First-principles data

## Ti3AlN (Pm-3m), +1.5% uniaxial strain along [110]
vdW-DF-cx results
calculated band-gap energy: 0.00 eV

## NiErSb (F-43m, cubic)
PET-OMat-S (machine-learned potential) results
volume per atom: 20.9 Å³/atom
observed: volume 20.55 Å³/atom (diffraction)

## Ti4Al2CN (P-3m1), -1.2% biaxial strain in the (10-10) plane
PBEsol results
cell length c: 13.39 angstrom
ρ: 4.329 g/cm3
mean nearest-neighbor separation: 2.247 angstrom
minimum distance from C to its nearest neighbors: 2.070 angstrom
maximum distance from C to its first-shell neighbors: 2.085 angstrom
strain along the (10-10) plane normal: 0.601 %
observed: unstrained Ti2AlC0.5N0.5 (alloy, 211 MAX phase, P63/mmc): density 4.2 g/cm³

## NbSe2Br2 (C2/m), +3.6% biaxial strain in the (001) plane
r2SCAN+D3(BJ)-ATM results
remark: doubtful
average high-frequency dielectric constant: 6.422
direction-averaged n(0): 2.534

## GeTi3O8 (C2, monoclinic)
rigid-ion Morse (force field) results
volume per atom: 22.6 Å³/atom

## AlBiO3 (R3m, rhombohedral)
r²SCAN results
remark: doubtful: it includes the strain energy of another functional's geometry
enthalpy of formation: -2.25 eV/atom

## V3Sb (Pm-3n), on the lattice of Ta3Sb
PBEsol results
calculated band-gap energy: 0.00 eV
observed: unstrained V3Sb (phase not stated): band gap 0 eV (a metal, no gap)

## GaLuO3 (C2/m, monoclinic)
r²SCAN results
calculated band-gap energy: 3.47 eV

## NbTaC2 (P4/mmm, tetragonal)
optB86b-vdW results
bulk modulus: 321 GPa

## PdPt3Si4 (Pm, monoclinic), +2.4% equibiaxial strain in (100)
SevenNet-0 (machine-learned potential) results
strain energy per atom: 8.861 meV/atom
mean biaxial stress (tension positive): 3.821 GPa

## MoWS2Se2 (P3m1, trigonal)
GFN1-xTB (tight binding) results
remark: without LO-TO splitting
highest-frequency Γ mode without LO–TO splitting: 415 cm-1

## HgCu5 (P3m1, trigonal)
PET-OMAD-S (machine-learned potential) results
remark: without LO-TO splitting
highest-frequency Γ mode without LO–TO splitting: 251 cm-1

## GaAgK2Cl6 (Fm-3m, cubic), -1% equibiaxial strain in (111)
GLLB-SC results
calculated direct gap E_g,dir: 1.956 eV

## ZrW2Mo (P2/m)
PBE results
near-Fermi-level density of states (DOS, window half-width ≈ 0.2 eV): 0.789 states/eV per atom
mean Fermi speed: 4.908 10⁵ m/s
G_VRH: 78.51 GPa
Hill Young's modulus E_H: 210.3 GPa
Poisson's ratio ν_H in the Hill approximation: 0.340
longitudinal sound speed in the polycrystalline material: 4.898 km/s

## MoTa (Pm-3m, cubic), +3.6% shear deformation between [001] and [110]
LDA (VWN) results
near-Fermi-level density of states (DOS, window half-width ≈ 0.2 eV): 0.579 states/eV per atom
mean Fermi speed: 8.116 10⁵ m/s

## Hf2LaNaO6 (I-42m, tetragonal)
mBJ results
calculated band-gap energy: 4.18 eV